Calculated properties

1. Yb2AgAuIn4 in Amm2: HSE06 hybrid DFT atomic volume 24.2 A^3/atom
2. stannite Cu2CdSnSe4 in I-42m, Sc substituting for Sn, 1 in 4: r2SCAN meta-GGA unit-cell edge length a 5.826 Å, lattice parameter c 11.54 Å, mean dopant–neighbour distance over the 4 closest atoms 2.571 Å, per-atom volume change ΔV/V_0 -0.309 %
3. SrPt2ZnIn in I-4m2, cadmium-for-zinc substitution (Cd_Zn), 1 in 5: vdW-DF3-opt1 density of states within about 0.4 eV of the Fermi energy 0.438 states/eV per atom
4. NaLi2CoF6 in R3, zinc-for-lithium substitution (Zn_Li) (6-fold site), 1 in 8: PBEsol0 (remark: doubtful) computed largest spacing between adjacent energy levels near the Fermi level 2.709 eV
5. In2AlP2As in P3m1, neutral aluminum-on-indium antisite (Al_In) (site 3 of 4), 48-atom cell, from the pure elements: HSE06 hybrid DFT (remark: doubtful: it includes the strain energy of another functional's geometry) defect formation energy -0.74 eV
6. MgMnGe, (100)-oriented slab, about 8 Å thick: r2SCAN meta-GGA density of states within about 0.2 eV of the Fermi energy 0.618 states/eV per atom, spin polarisation near the Fermi level -25.98 %, largest atomic spin magnetic moment 3.506 μ_B
7. FePd9Ag2 in P4/mmm: r2SCAN meta-GGA density of states within about 0.4 eV of the Fermi energy 0.801 states/eV per atom, spin polarisation near the Fermi level -25.90 %, largest atomic spin magnetic moment 3.509 μ_B
8. Sn5Ge6Si5 in P3m1, neutral vacant germanium site (Va_Ge) (site 1 of 6), 64-atom cell: DFT (PBEsol) density of states within about 0.4 eV of the Fermi energy 0.171 states/eV per atom
9. RbZnInAs2 in C2/m: r2SCAN+D4+SOC electron effective mass m* 0.13 m0
10. Ir4Co, (0001)-oriented slab, about 11 Å thick ({111} on the underlying cubic axes), with Rh for the outermost Ir: r2SCAN meta-GGA total magnetic moment per atom 0.43 μB/atom
11. (10-10)-oriented BaIrRh2In4 surface in R-3m, 3.9 Å film: r2SCAN+SOC WF 3.81 eV
12. (10-11)-oriented SrMg2H6 surface in P-31m, 10.0 Å film: HSE06 hybrid DFT surface energy per unit area 0.44 J/m²
13. Sn2Si4C5Ge in P2, neutral interstitial tin (Sn_i), 48-atom cell: HSE06 hybrid DFT computed largest spacing between adjacent energy levels near the Fermi level 0.229 eV, computed HOMO-LUMO gap 0.229 eV
14. (100)-oriented zirconium(IV) sulfide surface in P21/m, 4.8 Å film: HSE06 hybrid DFT valence band maximum below the vacuum level 6.52 eV [observed: ZrS2 (P-3m1): ionisation energy = 6.9 eV (single crystal, (001) face, photoemission threshold)]
15. (11-20)-oriented β-niobium subcarbide surface, 10.8 Å film: r2SCAN+SOC WF 3.26 eV
16. InGaSTe, neutral vacant tellurium site (Va_Te) in a sheet, 36-atom cell: r2SCAN meta-GGA (remark: doubtful) valence band maximum below the vacuum level 6.00 eV